| Formula | Symmetry | System | Functional | Result | measured |
|---|---|---|---|---|---|
| NbZn2Ag intermetallic | P4/mmm, No. 123 | - | PBEsol | lowest optical-branch frequency at the BZ center (negative for an imaginary mode) 98.92 cm⁻¹; phonon-limited basal-plane resistivity at 300 K 10.57 μΩ-cm; phonon-limited electrical resistivity ρc at 300 K 18.95 μΩ-cm; electron-phonon coupling constant λ 0.337; conduction-electron mean free path at 300 K 9.951 nm | - |
| InSn2Sb | R3m | - | PET-OMAD-S (machine-learned potential) | ΔHf 0.07 eV/atom | - |
| Ti6Al2C (titanium aluminum carbide) | P-62m, No. 189 | lattice fixed to that of Ti6Ga2C | r2SCAN | DOS within ~0.2 eV of EF 0.592 states/eV per atom | - |
| ordered Sr0.25Ca0.75S | P4/mmm, No. 123 | - | BEEF-vdW | ΔHf -2.27 eV/atom | - |
| Ta3Cr5 intermetallic | P4/mmm, No. 123 | - | PBEsol | lowest optical-branch frequency at the BZ center (negative for an imaginary mode) 59.24 cm⁻¹ | - |
| Li2CdGeSe2Te2 | C2 | - | PBEsol | ΔHf -0.59 eV/atom | - |
| 1T-tantalum ditelluride | P-3m1, No. 164 | - | rVV10 | unit-cell parameter a 3.752 Å; length of lattice vector c 6.929 Å; crystal density 8.574 g/cm^3; mean distance to the closest neighbouring atom 2.834 Å | TaTe2 (C2/m): density 9.4 g/cm³; TaTe2 (P-3m1): a = 3.7 Å (film, 1 layer, RHEED at room temperature) |
| cesium niobate | R3m, No. 160 | lattice fixed to that of TlNbO3 | HSE06 | calculated direct band gap 4.547 eV | - |
| SrMg3SnN4 (strontium magnesium tin nitride) | Cm, No. 8 | - | PBEsol | elastic-constant Debye temperature TD 454.8 K | - |
| Cd2HgSe2S | Cm | - | HSE06 | calculated VBM–CBM gap 1.04 eV | - |
| Cd2TiO4 | C2/m | - | r2SCAN+rVV10 | electron effective mass 0.40 m₀ | - |
| Hf2Ti3Pt intermetallic | R-3m, No. 166 | - | PET-OMAD-S (machine-learned potential) | volume per atom 17.7 Å^3/atom | - |